First-principles data

MnPdPtNi9 (P4mm, No. 99) by PBEsol -> total magnetic moment per atom 0.80 μB/atom
Fe2Pt (R32), on the lattice of Ru2Pt by PBEsol -> total magnetic moment per atom 1.95 μB/atom
CrSb2 (Fdd2) by PBEsol -> total magnetic moment per atom 0.00 μB/atom; vs observed: CrSb2 (I4/mcm): saturation moment per atom 0.4 μB (saturation moment)
copper chromium disulfide (R3m, No. 160), biaxial ε_∥ = +1%, (0001) plane by LAK -> total magnetic moment per atom 0.75 μB/atom
YNi3Sn2 (P-62m, No. 189) by PBE -> total magnetic moment per atom 0.00 μB/atom
MnFe2 (P-3m1), +1.5% biaxial strain in the (10-10) plane, other dimensions held by PBEsol -> total magnetic moment per atom 1.76 μB/atom
PdNi (R-3m, No. 166) by r²SCAN -> total magnetic moment per atom 0.59 μB/atom
AsMn2SbO6 (R3m, No. 160), biaxial ε_∥ = +3%, (0001) plane by PBEsol -> total magnetic moment per atom 0.80 μB/atom
α-Sr2VO4 by WC -> total magnetic moment per atom 0.12 μB/atom
CrVO3 (R3c) by PBE -> total magnetic moment per atom 0.20 μB/atom
LaBiRu2O6 (R3) by BLYP -> total magnetic moment per atom 0.19 μB/atom
Sr3MgCoO6 (R-3c), spins alternating (0001) planes by PBEsol -> total magnetic moment per atom 0.00 μB/atom
CdMnSe2 (I-42d) by PBE -> total magnetic moment per atom 0.00 μB/atom
Co3Pt2Ni2 (I4/mmm, No. 139) by r²SCAN -> total magnetic moment per atom 1.13 μB/atom
Gd2Ru5In9 (I4/mmm, No. 139) by PBE+U -> total magnetic moment per atom 0.00 μB/atom
ordered CsNiCl1.5I1.5 (Cm, No. 8) by HSE06 -> total magnetic moment per atom 0.40 μB/atom
MnFeCo6 (P4/mmm, No. 123), biaxial ε_∥ = -0.8%, (110) plane by vdW-DF-cx (remark: doubtful) -> total magnetic moment per atom 0.83 μB/atom
HfWTi2O8 (C222, No. 21) by PBEsol -> total magnetic moment per atom 0.13 μB/atom
MnFeAl2Sn2 (P-4m2, No. 115), biaxial ε_∥ = -1.2%, (001) plane by PBEsol -> total magnetic moment per atom 0.41 μB/atom
MnFeAl12 (Amm2) by PBE -> total magnetic moment per atom 0.00 μB/atom
HfCoPtSi2 (Cmme) by SCAN -> total magnetic moment per atom 0.18 μB/atom
CoRhAl2 (P4/mmm, No. 123), under 12 GPa pressure by PBE -> total magnetic moment per atom 0.03 μB/atom
Ba3FeN3 (P63/m, No. 176) by r2SCAN+rVV10 -> total magnetic moment per atom 0.00 μB/atom
Ti3Cr2N5 (C2/m, No. 12), biaxial ε_∥ = +1.6%, (010) plane by PBEsol -> total magnetic moment per atom 0.41 μB/atom
PdCo2F6 (Cmce, No. 64) by PBE+U -> total magnetic moment per atom 0.00 μB/atom
Li2GdCu9 (P4/mbm, No. 127) by PBE+U -> total magnetic moment per atom 0.00 μB/atom
BaPbV2Se6 (P-6m2, No. 187), under 2 GPa pressure by PBE -> total magnetic moment per atom 0.16 μB/atom
MnFePtNi (P4mm), -0.8% biaxial strain in the (110) plane by revTPSS -> total magnetic moment per atom 1.88 μB/atom
Hf2CrN3 (P-3m1, No. 164) by PBE -> total magnetic moment per atom 0.41 μB/atom
Fe2HF (P-4m2, No. 115), under 6 GPa pressure by PBE -> total magnetic moment per atom 1.37 μB/atom
Mn2AlSb (P21), +1.6% biaxial strain in the (100) plane by PBEsol -> total magnetic moment per atom 1.06 μB/atom
VTaO2Se2 (Cmmm, No. 65) by HSE06 -> total magnetic moment per atom 0.00 μB/atom